When WMoRh$_2$O$_{10}$ in No. 25 is calculated with DFT-PBEsol (remark: doubtful), the magnetization M is 0.05 μ_B/atom.
When P on the O site (P$_{\mathrm{O}}$) (3-fold site) in M-type TaGdO$_4$ (1 in every 16 substituted) is calculated with PBE0 (remark: doubtful), the calculated maximum bandgap in the neighbourhood of the Fermi energy is 2.192 eV.
We ran MACE-MPA-0 (machine-learned potential) on Sn$_2$Ta in No. 180 and found that its V/N is 20.7 Å^3/atom. Experimentally, Sn2Ta (Fddd) has a volume of 22.04 Å³/atom (diffraction).
When an AuMg$_2$BaSi(100) slab in No. 107 (9.1 Å thick) is calculated with DFT-PBEsol, the E$_{vac}$ − E$_F$ is 3.27 eV.
We ran DFT-PBEsol on a neutral Mg-on-Zn antisite (Mg$_{\mathrm{Zn}}$) in ZnPd$_2$LaMg in No. 119 (25-site supercell) and found that its N(E) within ~0.4 eV of E$_F$ is 0.493 states/eV per atom.
We ran DFT-r2SCAN on Sc on the Hf site (Sc$_{\mathrm{Hf}}$) (6-fold site) in RhHf$_2$ in No. 227 (1 in every 16 substituted) and found that its N(E) within ~0.4 eV of E$_F$ is 0.830 states/eV per atom.
We ran DFT-r2SCAN on the (100) surface of In3SbTe2 in Immm (6.5 Å film) and found that its calculated band gap is 0.00 eV.
When Hg$_6$Te$_5$Se in No. 6 is calculated with DFT-PBEsol, the V/N is 33.8 Å^3/atom.